Calculated properties

Within HSE06+D3, BeCu₂SiTe₄ (I4̄, no. 82) is found to have a calculated minimum direct band gap of 1.88 eV, a ρ_calc of 5.86 g cm⁻³ and an energy above the convex hull of competing phases of -15 meV per atom.
TlAg(SeO4)2 (C2/m) was studied in HSE, where its calculated minimum direct band gap equals 2.18 eV, its ρ_calc equals 5.20 g cm⁻³ and its energy above the convex hull of competing phases equals -1 meV per atom.
Within r2SCANh, CuGd₃O₆ (P1̄, no. 2) is found to have a calculated minimum direct band gap of 2.21 eV, a calculated band gap in the presence of spin-orbit coupling of 1.87 eV, a ρ_calc of 7.88 g cm⁻³ and an energy above the convex hull of competing phases of 24 meV per atom.
Zn₂HgMgS₄ (I4̄2m, no. 121) was studied in r2SCANh, where its calculated minimum direct band gap equals 2.69 eV, its calculated band gap in the presence of spin-orbit coupling equals 2.67 eV, its ρ_calc equals 4.62 g cm⁻³ and its energy above the convex hull of competing phases equals 29 meV per atom.
Within HSE, CdAg₂SiS₄ (Pmn2₁, no. 31) is found to have a calculated minimum direct band gap of 2.21 eV. Experiment gives CdAg2SiS4 (Pmn21) a band gap of 2.56 eV (powder, diffuse reflectance).
Ta₂Bi₂SrO₉ (I4/mmm, no. 139) was studied in r2SCANh, where its calculated minimum direct band gap equals 3.97 eV, its calculated band gap in the presence of spin-orbit coupling equals 3.02 eV, its ρ_calc equals 9.00 g cm⁻³ and its energy above the convex hull of competing phases equals 22 meV per atom. As measured, Ta2Bi2SrO9 (Cmc21) has a band gap of 3.94 eV (photoconductivity) and a density of 8.801 g/cm³ (from XRD lattice parameters).
Within HSEsol, HgCu₂SiSeS₃ (Cm, no. 8) is found to have a calculated minimum direct band gap of 1.49 eV, a ρ_calc of 5.63 g cm⁻³ and an energy above the convex hull of competing phases of 18 meV per atom.
Within HSE, In₄Y₄O₁₁ (P1, no. 1) is found to have a calculated minimum direct band gap of 2.54 eV.
Within r²SCAN, Cd₂Ge₂As₃P (C2, no. 5) is found to have a calculated minimum direct band gap of 0.33 eV.
Mg4Mo2O9 (P-3c1) was studied in HSE, where its calculated minimum direct band gap equals 1.52 eV, its calculated band gap in the presence of spin-orbit coupling equals 1.46 eV and its ρ_calc equals 4.61 g cm⁻³.
Within r2SCANh, InSr₂LiB₄O₁₀ (P2₁/c, no. 14) is found to have a calculated minimum direct band gap of 5.68 eV, a ρ_calc of 4.09 g cm⁻³ and an energy above the convex hull of competing phases of 7 meV per atom.
Mg₃K₂SiP₄ (C222, no. 21) was studied in HSE, where its calculated minimum direct band gap equals 2.46 eV.
Within r2SCANh, V₂Cu₅O₁₀ (P2₁/c, no. 14) is found to have a calculated minimum direct band gap of 2.43 eV, a ρ_calc of 4.87 g cm⁻³ and an energy above the convex hull of competing phases of 5 meV per atom. Experiment gives it a density of 5 g/cm³ (stoiberite, synthetic, specific gravity).
ZrNbO4F (Cc) was studied in HSE, where its calculated minimum direct band gap equals 4.82 eV and its calculated band gap in the presence of spin-orbit coupling equals 4.75 eV.
PbCs₆F₈ (R3̄, no. 148) was studied in PBE0, where its calculated minimum direct band gap equals 6.87 eV, its ρ_calc equals 4.94 g cm⁻³ and its energy above the convex hull of competing phases equals 43 meV per atom.
tetragonal scheelite VBiO₄ was studied in HSE, where its calculated minimum direct band gap equals 3.33 eV.
Within HSE, Hg₃SeS₂ (Fdd2, no. 43) is found to have a calculated minimum direct band gap of 0.18 eV.
Within HSE, Ca₂GeSiN₄ (Pc, no. 7) is found to have a calculated minimum direct band gap of 4.23 eV.
Within HSE, GaY₃S₆ (Cmc2₁, no. 36) is found to have a calculated minimum direct band gap of 3.11 eV. Experimentally, it has a band gap of 2.88 eV (powder, optical absorption edge).
Within HSE, SiAs₄Se₈ (C2, no. 5) is found to have a calculated minimum direct band gap of 2.57 eV.
Within HSE, Cr₃AlMg₂S₈ (R3̄m, no. 166) is found to have a calculated minimum direct band gap of 3.14 eV.
Within HSE, CrNa₂F₄ (P2₁/c, no. 14) is found to have a calculated minimum direct band gap of 3.82 eV, a ρ_calc of 3.16 g cm⁻³ and an energy above the convex hull of competing phases of 27 meV per atom.
Ta₇LaO₁₉ (P6̄c2, no. 188) was studied in r2SCANh, where its calculated minimum direct band gap equals 4.54 eV, its calculated band gap in the presence of spin-orbit coupling equals 4.41 eV, its ρ_calc equals 8.45 g cm⁻³ and its energy above the convex hull of competing phases equals -16 meV per atom.
Within HSE, WK₂Se₄ (Pnma, no. 62) is found to have a calculated minimum direct band gap of 1.81 eV.
Within HSE, wurtzite ZnTe (P6₃mc, no. 186) is found to have a calculated minimum direct band gap of 2.35 eV. Experimentally, ZnTe (P63mc) has a band gap of 2.3 eV (nanostructure, micro-photoluminescence of single nanowires at room temperature).
Within HSE, CeBaO₃ (Pnma, no. 62) is found to have a calculated minimum direct band gap of 4.13 eV. Experiment gives it an optical gap of 3.1 eV (powder, onset of absorption edge, air-annealed, optical transmission).
PbSiO4 (P3121) was studied in HSE, where its calculated minimum direct band gap equals 3.18 eV.
AlInLi₂Te₄ (I4̄, no. 82) was studied in HSE06+D3, where its calculated minimum direct band gap equals 2.88 eV, its ρ_calc equals 4.71 g cm⁻³ and its energy above the convex hull of competing phases equals -1 meV per atom.
Ag3TaTe4 (P-43m) was studied in r2SCAN+rVV10, where its calculated minimum direct band gap equals 1.82 eV.
Within HSE, ScSb₃Te₆ (R3̄m, no. 166) is found to have a calculated minimum direct band gap of 1.10 eV.
Within HSE, ZnHg₂Se₂S (Cmc2₁, no. 36) is found to have a calculated minimum direct band gap of 0.81 eV.
VCa₂N₃ (C2/c, no. 15) was studied in HSE, where its calculated minimum direct band gap equals 2.83 eV.